MACE-MPA-0 (machine-learned potential) gives TlNa$_{2}$Cl$_{3}$ (Immm) (remark: without LO-TO splitting) a top optical phonon of 161 cm⁻¹.
PET-OMAD-S (machine-learned potential) predicts that ZnNa$_{2}$SiS$_{2}$Se$_{2}$ (Fmm2) (remark: without LO-TO splitting) has a top optical phonon of 485 cm⁻¹.
hybrid DFT (HSE06) gives Cd2GeSiAs4 (I-4) an energy of formation of -0.18 eV per atom.
LAK gives CdK$_{4}$As$_{2}$ (R$\bar{3}$m) (P = 4 GPa) a volume of 33.0 Å³ per atom. Measurements on CdK4As2 (R-3m) at ambient pressure find a volume of 38.42 Å³/atom (diffraction).
hybrid DFT (HSE06) gives Ga$_{3}$AgBa (I4mm) ((001) in-plane biaxial strain of +1.6%) a lowest optical phonon at the zone centre (negative if imaginary) of 63.58 cm⁻¹.
MACE-MPA-0+D3(BJ) (machine-learned potential) gives CaN$_{2}$Cl$_{2}$ (C2/m) (+2.4% biaxial strain in (001), no Poisson relaxation) an energy relative to the unstrained cell of 2.905 meV/atom and a mean in-plane stress, positive in tension of 0.708 GPa.
DFT (r2SCAN) gives Cd3Hg3Se5Te (P3m1) an energy of formation of -0.48 eV per atom.
DFT (r2SCAN) gives ZrTiBa$_{2}$O$_{6}$ (Amm2) an energy of formation of -3.55 eV per atom.
hybrid DFT (HSE06) predicts that SnPtSc (P6$_{3}$mc) has a calculated band gap of 0.00 eV.
DFT-PBEsol gives In$_{5}$PBi$_{2}$Sb$_{2}$ (C2/m) a lowest optical phonon at the zone centre (negative if imaginary) of 25.41 cm⁻¹.
DFT-PBEsol gives Sn4S2SeTe (Cm) a volume of 26.1 Å³ per atom.
DFT (LDA) predicts that MoNi (P4/mmm) has an elastic Debye temperature of 451.1 K.
DFT (r2SCAN) predicts that Li4OI2 (I4/mmm) has a density of 3.712 g/cm³, a mean distance to the nearest neighbour of 2.211 Å, a lattice constant a of 4.082 Å, a lattice constant c of 15.98 Å and a mean distance from the I site to its 9 nearest neighbours of 3.093 Å.
DFT (LDA) predicts that Al$_{4}$Co$_{5}$Ge (P4/mmm) has a net moment of 0.09 μB per atom.
PET-OMat-S (machine-learned potential) gives AuLi$_{3}$Cl$_{4}$ (R3m) a lowest optical phonon at the zone centre (negative if imaginary) of -66.01 cm⁻¹.
r²SCAN+rVV10 gives AlRh$_{2}$Nb (P4/mmm) a resistivity times mean free path, ρλ (in the basal plane) of 8.256 10⁻¹⁶ Ω m² and a resistivity times mean free path, ρλ (along c) of 8.589 10⁻¹⁶ Ω m².
GLLB-SC predicts that HgZn5S4Se2 (P3m1) has a calculated band gap of 1.86 eV.
PET-MAD-S 1.6 (machine-learned potential) gives SnCsH (Ama2) a volume of 34.4 Å³ per atom.
vdW-DF2 gives WNa$_{2}$O$_{2}$F$_{4}$ (C2/m) (remark: without LO-TO splitting) a top optical phonon of 834 cm⁻¹.
hybrid DFT (HSE06) predicts that eta-Sn$_{4}$Au (Ccce) (+1.6% [001] uniaxial strain, lateral dimensions fixed) has a calculated band gap of 0.00 eV.
hybrid DFT (HSE06) predicts that Hg$_{7}$Se$_{6}$Te (R3m) (P = 0.5 GPa) has a calculated band gap of 0.00 eV.
DFT-PBEsol predicts that L21 SnNi$_{2}$Zr has an electron-phonon coupling constant λ of 0.758 and an electrons' mean free path at 300 K of 2.721 nm.
SevenNet-l3i5+D3(BJ) (machine-learned potential) gives Na$_{2}$TeSOF$_{4}$ (Cm) (remark: without LO-TO splitting) a top optical phonon of 847 cm⁻¹.
optB88-vdW predicts that LaPdGaZn (R3m) has an energy of formation of -0.61 eV per atom.
DFT (r2SCAN) gives LaAg2ZnIn (Cmcm) (remark: doubtful: the cell and its end members may not have kept one structure) an energy of mixing from LaAg2Zn2 and LaAg2In2 in the I4/mmm structure of 0.666 meV/atom.
hybrid DFT (HSE06) predicts that CoSrO$_{6}$Cl (P312) has a density of 4.470 g/cm³, a mean distance to the nearest neighbour of 1.773 Å, a lattice constant a of 4.714 Å, a lattice constant c of 5.367 Å and a mean distance from the Cl site to its 6 nearest neighbours of 1.658 Å.
DFT-PBEsol predicts that AlBAs$_{2}$ (P$\bar{4}$m2) has a volume of 18.0 Å³ per atom.
PET-OMat-S (machine-learned potential) predicts that NiCr$_{4}$AgTe$_{8}$ (F$\bar{4}$3m) has a longitudinal speed of sound in a polycrystal of 3.348 km/s, a transverse speed of sound in a polycrystal of 1.524 km/s and an elastic Debye temperature of 173.4 K.
TASK predicts that Sb$_{2}$B$_{3}$P$_{4}$As (R3m) (lattice fixed to that of Al$_{2}$B$_{3}$P$_{4}$As) has a density of states within about 0.2 eV of the Fermi level of 0.183 states/eV per atom.
DFT (r2SCAN) gives SrN6 (Fddd) (at 2.5 GPa) (remark: without LO-TO splitting) a top optical phonon of 2202 cm⁻¹.
DFT-PBEsol predicts that Ti$_{2}$Hf$_{2}$CN$_{3}$ (P4mm) has a density of states within about 0.2 eV of the Fermi level of 0.322 states/eV per atom, a shear modulus (Hill average) of 179.1 GPa, a Young's modulus (Hill average) of 438.3 GPa, an elastic constant C11 of 515.0 GPa, an elastic constant C12 of 206.8 GPa and an elastic constant C13 of 106.9 GPa.
MS-PBEl predicts that RuW$_{2}$N (P$\bar{6}$m2) has an energy of formation of 0.01 eV per atom.